According to HISS, Sr2CoTaO6 (space group Fm-3m) has a calculated widest gap in the density of states around EF of 4.863 eV.
At the HSE level, selenium replacing sulfur in Al2SiS (space group I-42d) (25% Se) shows a calculated widest gap in the density of states around EF of 1.700 eV and a calculated energy gap between occupied and unoccupied states of 1.700 eV.
At the HSE level, corundum-type In2O3 (space group R-3c) shows a calculated widest gap in the density of states around EF of 2.782 eV and a calculated energy gap between occupied and unoccupied states of 2.782 eV. As measured, In2O3 (R-3c) has an optical gap of 3.08 eV (rhombohedral (corundum-type), from the matched diffraction card and hexagonal indexing, powder, UV-visible absorption).
At the r²SCAN level, niobium replacing germanium in rutile GeO2 (space group P4_2/mnm) (1 in 8) shows a calculated widest gap in the density of states around EF of 2.039 eV and a calculated energy gap between occupied and unoccupied states of 0.145 eV. Experimentally, undoped GeO2 (rutile, P42/mnm) has a band gap of 4.68 eV (10 K, optical absorption).